Computed values

With PBEsol+SOC, we obtain for Pd₈B₃C (P422) a density of states within about 0.4 eV of the Fermi energy of 0.391 states/eV per atom.
Experimentally, NiP2 (C2/c) has a volume of 14.59 Å³/atom (diffraction). With PET-OMat-S (machine-learned potential), we obtain for monoclinic NiP₂ (C2/c) a volume of 15 Å3/atom.
With r²SCAN+SOC, we obtain for AuAg₃In₂ (Amm2) a volume of 19 Å3/atom.
With HSE06, we obtain for Ti₂V₂CN₃ (Imm2) a calculated bandgap of 0.0 eV.
With PBEsol, we obtain for MgSnSeO6 (P312) a volume of 11 Å3/atom.
In experiments on unstrained ZnTiO3 (R-3), the band gap is 3.06 eV. Calculations on ecandrewsite (ZnTiO₃) (uniaxial [0001] strain of +1.5%) with B3LYP yield a calculated bandgap of 5.0 eV.
Calculations on LiRuBr₄ (I4̄) with r²SCAN0 (remark: doubtful: a missing or small moment may come from starting with too little spin, or none) yield a calculated bandgap of 2.7 eV.
With LDA (VWN), we obtain for Sc2IrNi3 (R-3m) a calculated bandgap of 0.0 eV.